We ran HSE06 on the (11-20) surface plane of Mg<sub>2</sub>Zn<sub>3</sub>STe<sub>4</sub> (space group R3m, #160) (t<sub>film</sub> = 8.6 Å) and found that its calculated band gap is 2.88 eV.
When Y<sub>3</sub>MnAl<sub>3</sub>Ge<sub>2</sub> (space group P-62m, #189) is calculated with HISS (remark: not the ground state), the calculated band gap is 0.00 eV.
When the (11-20) surface plane of MgPb<sub>2</sub>S<sub>2</sub>Se (space group P3m1, #156) (t<sub>film</sub> = 6.1 Å) is calculated with r2SCAN, the calculated band gap is 1.02 eV.
We ran PBEsol+DMFT on the (0001) surface plane of Ti<sub>6</sub>Sn<sub>2</sub>O (space group P-3m1, #164) (t<sub>film</sub> = 9.4 Å) and found that its calculated band gap is 0.00 eV.
When KScSeTe (space group R3m, #160) is calculated with r2SCAN, the calculated band gap is 1.21 eV.
When the (0 0 1) surface plane of La<sub>2</sub>NiAgZn (space group P2<sub>1</sub>/m, #11) (t<sub>film</sub> = 13.8 Å) is calculated with WC, the calculated band gap is 0.00 eV.
We ran PBEsol on the (11-20) surface plane of RbKZn<sub>2</sub>P<sub>2</sub> (space group P-3m1, #164) (t<sub>film</sub> = 6.1 Å) and found that its calculated band gap is 1.14 eV.
We ran HSE06 on the (10-11) surface plane of Ag<sub>2</sub>Cu<sub>3</sub> (space group R-3m, #166) (t<sub>film</sub> = 9.4 Å) and found that its calculated band gap is 0.00 eV.
We ran HSE06 on the (11-20) surface plane of HfTa<sub>2</sub>NbN<sub>4</sub> (space group P3m1, #156) (t<sub>film</sub> = 6.0 Å) and found that its calculated band gap is 0.00 eV.
We ran HSE06 on the (11-20) surface plane of YAgS<sub>2</sub> (space group P3m1, #156) (t<sub>film</sub> = 4.0 Å) and found that its calculated band gap is 3.23 eV.
We ran PBEsol on NiAuSn<sub>3</sub> (space group P2<sub>1</sub>/c, #14) and found that its calculated band gap is 0.00 eV.
We ran r2SCAN+rVV10 on the (11-20) surface plane of Hf<sub>2</sub>PtNiSi<sub>2</sub> (space group R3m, #160) (t<sub>film</sub> = 6.3 Å) and found that its calculated band gap is 0.00 eV.
We ran LDA on the (1 0 0) surface plane of MgSc<sub>2</sub>Sn<sub>2</sub> (space group P4/mbm, #127) (t<sub>film</sub> = 7.4 Å) and found that its calculated band gap is 0.00 eV.
When the (100) surface of In4AlP3Sb2 (space group I-4m2) (4.3 Å film) is calculated with HSE06, the calculated band gap is 1.54 eV.
We ran HSEsol on Ir<sub>8</sub>Cu (space group I4/mmm, #139) and found that its calculated band gap is 0.00 eV.
When PdAgBr<sub>6</sub> (space group C2/m, #12) is calculated with r2SCAN+D3(BJ), the calculated band gap is 0.00 eV.
When the (1 1 0) surface plane of In<sub>2</sub>NAs (space group Pmc2<sub>1</sub>, #26) (t<sub>film</sub> = 6.7 Å) is calculated with HSE06, the calculated band gap is 1.43 eV.
We ran HSE06 on MgCu<sub>2</sub>SiTe<sub>4</sub> (space group Pmn2<sub>1</sub>, #31) and found that its calculated band gap is 1.64 eV.
We ran r2SCAN+D3(BJ)-ATM+SOC on the (0 0 1) surface plane of Pt<sub>4</sub>In (space group Imma, #74) (t<sub>film</sub> = 20.8 Å) and found that its calculated band gap is 0.00 eV.
When Ti<sub>3</sub>ZnC (space group R-3m, #166) is calculated with r2SCAN, the calculated band gap is 0.00 eV.
When a (001)-oriented slab of TaV<sub>5</sub>W<sub>6</sub> (~13 Å thick ({110} of the parent cubic lattice), outermost V replaced by Hf) is calculated with HISS, the calculated band gap is 0.00 eV.
When the (1 0 0) surface plane of Cd<sub>4</sub>SSe<sub>2</sub>Te (space group I-42m, #121) (t<sub>film</sub> = 12.2 Å) is calculated with HISS (remark: doubtful: the cell's symmetry or starting geometry may have kept it from a lower structure), the calculated band gap is 1.30 eV.
We ran r2SCAN on the (0 1 0) surface plane of MgNi<sub>5</sub>P<sub>2</sub> (space group Immm, #71) (t<sub>film</sub> = 6.4 Å) and found that its calculated band gap is 0.00 eV.
We ran LDA+SOC on Ga (space group Cmcm, #63) and found that its calculated band gap is 0.00 eV. As measured, Ga (Cmce) has a band gap of 0 eV (a metal, no gap).